DFT results

Q: What does DFT-PBEsol give for Al3RuFe2 (space group No. 123)?
A: The lattice constant a is 2.903 Å, the unit-cell edge length c is 8.638 Å, the mass per unit volume is 6.701 g/cm³, the average nearest-neighbor distance is 2.493 Å and the average distance between Ru and its 14 nearest neighbours is 2.710 Å.

Q: What does HSE06+D3 give for GaPSe4 (space group No. 112) (at a pressure of 0.5 GPa)?
A: The lattice constant a is 6.068 Å, the unit-cell edge length c is 9.020 Å, the mass per unit volume is 4.166 g/cm³, the average nearest-neighbor distance is 2.249 Å, the shortest Se–X distance (X in the first shell) is 2.218 Å and the d_max from Se to its first coordination shell is 2.404 Å.

Task: estimate the HSE06+D3 result for Sb2S2Se (space group No. 166) (at a pressure of 2 GPa).
Answer: lattice constant a 3.879 Å, unit-cell edge length c 27.53 Å, mass per unit volume 5.369 g/cm³, average nearest-neighbor distance 2.698 Å, shortest S–X distance (X in the first shell) 2.638 Å and d_max from S to its first coordination shell 2.638 Å

Q: What does DFT-r2SCAN give for LaIrSi (space group P4/nmm)?
A: The lattice constant a is 4.097 Å, the unit-cell edge length c is 7.884 Å, the mass per unit volume is 9.016 g/cm³ and the average nearest-neighbor distance is 2.662 Å.

Q: What does DFT-r2SCAN give for FeN4 (space group No. 2) (ε_biax = -3% in the (001) plane)?
A: The lattice constant a is 2.871 Å, the b is 3.634 Å, the unit-cell edge length c is 3.818 Å, the mass per unit volume is 5.215 g/cm³, the average nearest-neighbor distance is 1.431 Å and the shortest N–X distance (X in the first shell) is 1.310 Å.

Task: estimate the DFT-r2SCAN result for Sr2Cu2ZnO2Se2 (space group I4/mmm).
Answer: lattice constant a 4.051 Å, unit-cell edge length c 18.44 Å, mass per unit volume 6.122 g/cm³ and average nearest-neighbor distance 2.366 Å
Measurements on it find a = 4.065, c = 18.375 Å (powder neutron diffraction).

Task: estimate the DFT-HSE06 result for Zn2ZrO4 (space group Imma).
Answer: lattice constant a 6.014 Å, b 6.321 Å, unit-cell edge length c 8.760 Å, mass per unit volume 5.704 g/cm³ and average nearest-neighbor distance 2.035 Å

Task: estimate the DFT-r2SCAN result for Hg4ZnMgSe4Te2 (space group No. 8) (at a pressure of 4 GPa).
Answer: lattice constant a 7.391 Å, b 12.79 Å, unit-cell edge length c 7.001 Å, mass per unit volume 7.341 g/cm³, average nearest-neighbor distance 2.531 Å and shortest Zn–X distance (X in the first shell) 2.386 Å